DFT results

## omeiite (OsAs2)
r²SCAN+D4 results
lattice constant a: 5.408 Å
lattice constant b: 6.193 Å
lattice constant c: 3.028 Å
measured: a = 5.406, b = 6.175, c = 2.994 Å (298 K, diffraction, on the paper's own axes)

## CdP4 (P21/c, monoclinic)
r²SCAN+D4 results
formation energy: -0.1 eV per atom

## CuB2O4 (I-42d)
hybrid DFT (HSE06) results
electronic permittivity: 3.14

## RbBa2P5O15 (Pc), on the r2SCAN structure
B3LYP results
calculated band gap: 7.4 eV

## CaI2 (P-3m1, trigonal)
r²SCAN+D3 results
volume: 40 Å³ per atom

## CaMg2Bi2 (P-3m1)
vdW-DF2 results
volume: 32 Å³ per atom
measured: volume = 29.57 Å³/atom (173 K, diffraction)

## KH3Se2O6 (Pbcn, orthorhombic)
vdW-DF3-opt2 results
lattice constant a: 15.920 Å
lattice constant b: 6.146 Å
lattice constant c: 6.280 Å

## ilmenite-type NaBiO3, r2SCAN-optimized structure
G0W0 from PBE results
calculated least direct gap: 2.93 eV

## chalcopyrite CuGaSe2
DFT (LDA) results
formation energy: -0.5 eV per atom
measured: formation enthalpy = -316.6 kJ/mol

## B20 MnSi (P213)
revPBE results
formation energy: -0.4 eV per atom
measured: formation enthalpy = -60.7 kJ/mol (298 K)

## matlockite-type BaClF (P4/nmm, tetragonal)
AM05 results
lattice constant a: 4.382 Å
lattice constant c: 7.231 Å
measured: a = 4.391 Å (PbFCl type)

## Ca3Ga3TaSi2O14 (P321, trigonal)
AM05 results
volume: 12 Å³ per atom
measured: volume = 12.34 Å³/atom (293 K, diffraction)

## alpha-ZrSi
vdW-DF3-opt2 results
formation energy: -1.0 eV per atom
measured: formation enthalpy = -37 kcal/mol (FeB type, 298 K)

## orthorhombic perovskite LaInO3, r2SCAN-optimized structure
DD-RSH-CAM with spin-orbit coupling results
calculated least direct gap: 5.27 eV

## LiGaS2 (Pna21)
optB86b-vdW results
volume: 20 Å³ per atom
measured: volume = 19.90 Å³/atom (diffraction)

## CsCl-type RhGa
HSEsol results
volume: 13 Å³ per atom
measured: volume = 13.55 Å³/atom (diffraction)

## half-Heusler TiCoSb (F-43m)
MS2 results
bulk modulus: 155 GPa

## MgAl2O4 spinel (Fd-3m, cubic)
PBE+D3 results
lattice constant a: 8.112 Å
measured: a = 8.09 Å

## tetragonal CsAuI3 perovskite (I4/mmm), on the r2SCAN+rVV10 structure
evGW0 results
calculated band gap: 1.1 eV
measured: band gap = 1.31 eV (mixed-valence double perovskite, direct)

## ScNi (Pm-3m, cubic)
r²SCAN+rVV10 results
cohesive energy: 5.02 eV per atom

## barite-type KClO4
hybrid DFT (HSE06) results
calculated band gap: 7.9 eV
measured: band gap = 6.0 eV (approximate value)

## CsLu7Se11 (Cmce, orthorhombic)
rev-vdW-DF2 results
formation energy: -1.8 eV per atom

## B1 AgBr
DFT (LDA) results
formation energy: -0.2 eV per atom
measured: formation enthalpy = -23.78 kcal/mol (298.15 K)

## CsSbSe2 (P21/c, monoclinic)
MS2 results
lattice constant a: 7.706 Å
lattice constant b: 10.383 Å
lattice constant c: 7.481 Å
cell angle β: 102.62 degrees